DFT results

crystal  space group  system  method  remark  result  expt.
Bi<sub>2</sub>Te<sub>3</sub>  R-3m  -  GFN1-xTB (tight binding)  -  mean atomic volume 30.3 Å³/atom  volume 33.87 Å³/atom (diffraction)
TaNbO4  Cmmm  -  DFT (PBE)  -  mean atomic volume 12.0 Å³/atom  -
AlYO3  P3m1  -  DFT (PBE)  -  elastic stiffness coefficient c<sub>13</sub> 44.92 GPa; elastic stiffness coefficient c<sub>33</sub> 56.20 GPa; elastic stiffness coefficient c<sub>44</sub> 39.46 GPa; Poisson's ratio (Voigt–Reuss–Hill average) 0.272; polycrystalline longitudinal sound velocity 5.646 km/s; shear sound speed (polycrystalline) 3.160 km/s  AlYO3 (Pnma): longitudinal speed of sound 8.127 km/s (isotropic value from measured K); AlYO3 (perovskite structure, Pnma): transverse speed of sound 4.57 km/s (polycrystal)
AgF<sub>2</sub>  P4<sub>2</sub>/mnm  -  PBE+D3(BJ)  -  formation energy per atom -1.07 eV/atom  AgF2 (Pbca): formation enthalpy -86 kcal/mol (298 K)
Li<sub>4</sub>PdCdGa<sub>2</sub>  R3m  -  PET-OMAD-S (machine-learned potential)  without LO-TO splitting  highest optical phonon frequency at Γ 393 cm⁻¹  -
ordered MoS<sub>0.8</sub>Se<sub>1.2</sub>  P-3m1  at the lattice parameters of Sn<sub>5</sub>S<sub>4</sub>Se<sub>6</sub>  r2SCAN meta-GGA  -  total magnetic moment per atom 0.67 μ_B/atom  -
TaP  I4<sub>1</sub>md  -2.4% uniaxial deformation along [100], cell otherwise fixed  r2SCAN meta-GGA  -  strain energy E<sub>s</sub> 11.09 meV atom⁻¹; uniaxial tensile stress (negative in compression) -9.657 GPa  -
Mg3P2  Ia-3  -  MACE-MPA-0 (machine-learned potential)  -  formation energy per atom -0.68 eV/atom  formation enthalpy -464.6 kJ/mol, or -0.9631 eV/atom (298 K, relative to white phosphorus)